Computed values

vdW-DF3-opt2 run on scheelite-type CaMoO4 [I4_1/a, No. 88] finished: volume per atom = 12.9 Å3/atom; vs lab value: volume 12.99 Å³/atom (298 K, diffraction)
r2SCAN run on CsScMnCl6 [P312] (remark: doubtful) finished: hole conductivity effective mass (directional harmonic mean) = 6.304 mₑ
PET-OMat-S (machine-learned potential) run on rhombohedral In2Ga2AlSb5 [R3m, No. 160] finished: Voigt–Reuss–Hill shear modulus = 21.93 GPa, polycrystalline Young's modulus (Hill) = 55.95 GPa, elastic tensor component C11 = 74.36 GPa, elastic tensor component C12 = 27.41 GPa, elastic tensor component C13 = 22.39 GPa, elastic tensor component C33 = 80.58 GPa
r2SCAN run on orthorhombic TiPt2 [Immm, No. 71] (remark: without LO-TO splitting) finished: highest-frequency Γ mode without LO–TO splitting = 220 1/cm
r2SCAN+SOC run on tetragonal BaSr3Ni4Si4 [I4mm, No. 107], at a pressure of 3 GPa finished: volume per atom = 20.7 Å3/atom
PET-OMAD-S (machine-learned potential) run on In4N2PAs [Pm], +4.5% shear strain between [010] and [001] (remark: without LO-TO splitting) finished: highest-frequency Γ mode without LO–TO splitting = 485 1/cm
PBEsol run on MgHgTe2 [I-42d], at 3 GPa (remark: without LO-TO splitting) finished: highest-frequency Γ mode without LO–TO splitting = 282 1/cm
PET-MAD-S 1.6 (machine-learned potential) run on MoSi2-type Ti2Pd [I4/mmm, No. 139], (110) biaxial strain, ε = -1.5% finished: lowest ω_opt(Γ) (< 0 if imaginary) = 163.3 1/cm
PET-OMAD-S (machine-learned potential) run on rhombohedral Cd3Sn2S3Se2 [R3m, No. 160], at a pressure of 2 GPa finished: lowest ω_opt(Γ) (< 0 if imaginary) = 46.15 1/cm
PBEsol run on Zr3Ti3Ge2Si [P-62m] finished: bulk modulus K = 142 GPa
PBEsol run on monoclinic InPbTe [C2/m, No. 12] finished: average DOS within approximately ±0.4 eV of the Fermi level = 0.230 states/eV per atom
PET-MAD-S 1.6 (machine-learned potential) run on Si4GeSn3 [P2], +2.4% uniaxial strain along [001], other dimensions held finished: total energy per atom referenced to zero strain = 4.297 meV per atom, uniaxial stress (tension positive) = 2.222 GPa
vdW-DF-C09 run on zinc-blende GaSb [F-43m, No. 216], applied [110]–[001] shear of +4.5% finished: lowest ω_opt(Γ) (< 0 if imaginary) = 218.2 1/cm
RPA@r2SCAN run on Li2YAlO4 [I-42m] finished: formation energy = -3.06 eV atom⁻¹
HSE06 run on orthorhombic WVC2 [Amm2, No. 38] finished: calculated band gap Eg = 0.00 eV
SCAN0 run on tetragonal Ag2ZnSnTe4 [I-42m, No. 121] finished: calculated Eg^dir = 1.159 eV
r2SCAN run on rhombohedral CaSc2SnO6 [R3, No. 146] finished: ΘD (elastic) = 578.6 K
PBEsol run on rhombohedral Ga3Al2N3Sb2 [R3m, No. 160] (remark: without LO-TO splitting) finished: highest-frequency Γ mode without LO–TO splitting = 728 1/cm
PBEsol run on CoCu2In2 [P3m1], at 16 GPa finished: volumetric change = -10.18 %
MACE-MPA-0+D3(BJ) (machine-learned potential) run on Rb2ThAu2S4 [C2/m] finished: bulk modulus K = 36 GPa
HSE06 run on tetragonal Pd7Tl [I4/mmm, No. 139] finished: average DOS within approximately ±0.2 eV of the Fermi level = 0.818 states/eV per atom
mBEEF run on monoclinic K2AcSbSe4 [P2/m, No. 10] finished: calculated band gap Eg = 1.49 eV
optB88-vdW run on monoclinic Ag2Te2Se [C2/m, No. 12] finished: lowest ω_opt(Γ) (< 0 if imaginary) = 42.82 1/cm
r2SCAN run on hexagonal LuAgSn [P6_3mc, No. 186], using the ScAgSn cell parameters (remark: doubtful) finished: c-axis unscreened plasma energy = 1.574 eV